DFT results

r2SCAN run on Ac2MnO2Se2 (space group No. 2) finished: computed widest band gap in the vicinity of the Fermi level = 1.918 eV, computed energy gap between occupied and unoccupied states = 1.918 eV
r2SCANh run on Ag3AsO4 (space group P-1), neutral O vacancy (site 2 of 4), 32-atom cell finished: computed widest band gap in the vicinity of the Fermi level = 1.765 eV, computed energy gap between occupied and unoccupied states = 1.765 eV; vs experiment: undoped Ag3AsO4 (P-43n): band gap 1.55 eV (powder, diffuse reflectance)
HSE06+D3(BJ) run on ordered WS0.5Se1.5 (space group No. 44), I substituting for Se (site 2 of 3), 8.33% I finished: computed widest band gap in the vicinity of the Fermi level = 0.990 eV, computed energy gap between occupied and unoccupied states = 0.000 eV
DD-RSH-CAM run on KCdCO3F (space group No. 188) finished: computed widest band gap in the vicinity of the Fermi level = 8.156 eV, computed energy gap between occupied and unoccupied states = 8.156 eV; vs experiment: KCdCO3F (P-6m2): optical gap 5.11 eV (powder, diffuse reflectance)
HSE06 run on K5AuBi2 (space group No. 166) finished: computed widest band gap in the vicinity of the Fermi level = 0.862 eV, computed energy gap between occupied and unoccupied states = 0.862 eV
HSE06 run on Al2B2P3Sb (space group No. 160), neutral Sb-on-P antisite (site 3 of 3), 32-atom cell finished: computed widest band gap in the vicinity of the Fermi level = 1.172 eV, computed energy gap between occupied and unoccupied states = 1.172 eV
HSE06 run on BiGaO3 (space group No. 26) finished: computed widest band gap in the vicinity of the Fermi level = 3.654 eV, computed energy gap between occupied and unoccupied states = 3.654 eV
revM06 run on ordered Mg0.5Cd0.5S (space group No. 156), neutral Cd-on-Mg antisite (site 2 of 2), 32-atom cell finished: computed widest band gap in the vicinity of the Fermi level = 4.226 eV, computed energy gap between occupied and unoccupied states = 4.226 eV
DD-r2SCANH run on Mg2CuAs2O8 (space group No. 2) finished: computed widest band gap in the vicinity of the Fermi level = 6.103 eV, computed energy gap between occupied and unoccupied states = 6.103 eV, highest spin moment of any atom = 0.792 Bohr magnetons
HSE06 run on Fr4OCl2 (space group No. 139), N substituting for O, 1 in 5 (remark: doubtful) finished: computed widest band gap in the vicinity of the Fermi level = 1.308 eV, net spin magnetisation per cell = 3 Bohr magnetons, highest spin moment of any atom = 1.112 Bohr magnetons
HSE06+D3(BJ) run on ordered W0.2Mo0.8S1.6Se0.4 (space group No. 8) finished: computed widest band gap in the vicinity of the Fermi level = 0.876 eV, computed energy gap between occupied and unoccupied states = 0.876 eV
vdW-DF run on Nb2Se9 (space group No. 15), neutral vacant Se site (site 2 of 5), 44-atom cell finished: computed widest band gap in the vicinity of the Fermi level = 0.384 eV, computed energy gap between occupied and unoccupied states = 0.384 eV
LC-ωPBE run on Cd4HfSnO8 (space group P2/m) finished: computed widest band gap in the vicinity of the Fermi level = 7.884 eV, computed energy gap between occupied and unoccupied states = 7.884 eV
PBEsol run on Cu2ZnSiSSe3 (space group P1) finished: computed widest band gap in the vicinity of the Fermi level = 0.580 eV, computed energy gap between occupied and unoccupied states = 0.580 eV
DD-RSH-CAM run on K2PbHfSe4 (space group No. 10), neutral vacant Hf site, 32-atom cell finished: computed widest band gap in the vicinity of the Fermi level = 1.794 eV
HISS run on WMoSeTe3, neutral W vacancy in a sheet, 36-atom cell finished: computed widest band gap in the vicinity of the Fermi level = 0.347 eV
r2SCAN+D3(BJ) run on SrCu2O2 (space group No. 141), Nb substituting for Sr, 1 in 6 finished: computed widest band gap in the vicinity of the Fermi level = 0.248 eV, computed energy gap between occupied and unoccupied states = 0.000 eV; vs experiment: SrCu2O2 (I41/amd): band gap 3.2 eV (p-type)
HSE06 run on thortveitite-type indium disilicate finished: computed widest band gap in the vicinity of the Fermi level = 4.743 eV, computed energy gap between occupied and unoccupied states = 4.743 eV
HSE06 run on RbLaSiC4N8 (space group No. 82), neutral vacant N site (2-fold site), 30-atom cell finished: computed widest band gap in the vicinity of the Fermi level = 3.180 eV, computed energy gap between occupied and unoccupied states = 1.538 eV, net spin magnetisation per cell = 1 Bohr magnetons, highest spin moment of any atom = 0.198 Bohr magnetons
LDA run on zirconium trisulfide (space group No. 11), Cd substituting for Zr, 1 in 8 finished: computed widest band gap in the vicinity of the Fermi level = 0.605 eV, computed energy gap between occupied and unoccupied states = 0.177 eV; vs experiment: undoped ZrS3 (monoclinic, P21/m): optical gap 2.17 eV (single crystal, optical transmission)
HSEsol run on AgH3NBr (space group No. 11), C substituting for N, 1 in 12 (remark: doubtful) finished: computed widest band gap in the vicinity of the Fermi level = 1.780 eV
HSE06 run on NaSr2InBr6 (space group No. 146) finished: computed widest band gap in the vicinity of the Fermi level = 4.277 eV, computed energy gap between occupied and unoccupied states = 4.277 eV
HSE06+D3(BJ) run on TiSe2O6 (space group R3) finished: computed widest band gap in the vicinity of the Fermi level = 3.823 eV, computed energy gap between occupied and unoccupied states = 3.823 eV
HSE06 run on In3Al3P4As2 (space group No. 156) finished: computed widest band gap in the vicinity of the Fermi level = 1.723 eV, computed energy gap between occupied and unoccupied states = 1.723 eV